First-principles data

Formula	Symmetry	Case	Method	Remark	Result	experiment
ZrHf2S6	C2/m, no. 12	ε_biax = -3% in the (001) plane	PBE+D3(BJ)	doubtful	CBM effective mass 0.42 m₀	-
B2 nickel monoaluminide	-	external pressure of 12 GPa	MEAM (force field)	-	V/N 11 Å^3/atom	NiAl (Pm-3m) at ambient pressure: volume 11.96 Å³/atom (diffraction)
AlGaSc2O6	P-6m2, no. 187	under uniaxial strain of -1.6% in the [0001] direction	GGA-PBEsol	-	CBM effective mass 0.54 m₀	-
ordered MoSe0.5Te1.5	P21/m, no. 11	shear strain of +3.38% between the [001] and [010] directions	r2SCAN+D3(BJ)	-	⟨d_NN⟩ 2.665 Å; minimum first-shell coordination distance d_min of Mo 2.509 Å; longest center-to-vertex distance in the Mo coordination polyhedron 2.871 Å	-
gallium(II) sulfide (GaS)	-	2D sheet	GGA-PBEsol	-	electron affinity (EA) 3.8 eV	-
MnPdPtCo	P4mm	-	GGA-PBE	-	incompressibility 134 GPa	-
CdSnO2	P4mm, no. 99	-	r2SCAN+D3(BJ)	-	density ρ 6.545 g cm⁻³; ⟨d_NN⟩ 2.185 Å; a-axis length 3.887 Å; unit-cell parameter c 4.420 Å; average Cd-site bond length (4 nearest neighbors) 2.233 Å	-
SnZrCa2O6	P4/mmm, no. 123	-	rigid-ion Morse (force field)	-	V/N 14 Å^3/atom	-
ZrHfO4	P-4m2	-	r²SCAN	-	calculated min. direct gap 4.932 eV	-
ordered CdI1.5Cl0.5	R-3m, no. 166	ε_biax = +0.8% in the (0001) plane	vdW-DF-cx	-	V/N 34 Å^3/atom	-
W2Nb2SSe7	P3m1, no. 156	-	PBE+D3(BJ)	-	C33 71.39 GPa; C44 13.65 GPa	-
HfTaNb2Si4	Pmmm	-	GGA-PBE	-	density of states within about 0.2 eV of the Fermi energy 0.465 states/eV per atom	-
CuGd2S4	I4/mmm, no. 139	-	GGA-PBEsol	-	ΔH_f -1.4 eV atom⁻¹	-
L10 ZnPt	-	(001) biaxial strain, ε_∥ = +1%, ε_⊥ = 0	GGA-PBE	-	density of states within about 0.2 eV of the Fermi energy 0.219 states/eV per atom; mean magnitude of the group velocity on the Fermi surface 11.02 10⁵ m/s; strain energy per atom 2.768 meV per atom; average in-plane stress (tensile positive) 3.608 GPa	-
spinel magnesium thiochromite	-	-	MACE-MPA-0 (machine-learned potential)	-	V/N 19 Å^3/atom	-
ordered Sn0.5Si0.5O2	C2221, no. 20	-	GGA-PBE	-	reciprocal of the direction-averaged inverse hole effective mass 4.204 m₀; G_VRH 17.37 GPa; Hill-averaged Young's modulus 36.13 GPa; ν (Hill average) 0.040; speed of sound (longitudinal, polycrystalline) 3.298 km s⁻¹; v_t (polycrystal) 2.283 km s⁻¹	-